Within PET-OMat-S (machine-learned potential), Ti3In2 (space group R-3m) is found to have a minimum optical phonon frequency ω_min at the Γ point (imaginary modes negative) of 112.4 cm-1.

Co3CuNi4 (space group Cm) ((001) in-plane biaxial strain of +1.5%) was studied in GGA-PBEsol, where its cell volume per atom equals 10.7 Å³ per atom.

Within r²SCAN, HfGa2 (space group Cmcm) is found to have a cell volume per atom of 17.7 Å³ per atom. Experiment gives HfGa2 (I41/amd) a volume of 17.36 Å³/atom (diffraction).

TiOsFeAl (space group F-43m) ((001) in-plane biaxial strain of +1.2%) was studied in PBEsol+SOC, where its magnetic moment equals 0.20 μ_B/atom.

Within r²SCAN, ScNi2Si3 (space group I4/mmm) is found to have a formation energy per atom of -0.68 eV per atom.

Within r²SCAN, SiTe2 (space group Pa-3) (-0.8% [111] uniaxial strain) is found to have a unit-cell edge length a of 6.789 Å, a ρ of 6.014 g cm⁻³, an average nearest-neighbor distance of 2.781 Å, a minimum first-shell distance around Te of 2.777 Å, a longest center-to-vertex distance in the Te coordination polyhedron of 3.358 Å and a ⟨ε⊥⟩ of 0.257 %. In experiments on unstrained SiTe2 (phase not stated), the density is 4.39 g/cm³.

Within GGA-PBEsol, GaAlB2P4 (space group P3m1) is found to have a cell volume per atom of 15.7 Å³ per atom.

Within GGA-PBEsol, Pt5O8 (space group F-43m) is found to have a calculated E_gap of 0.16 eV.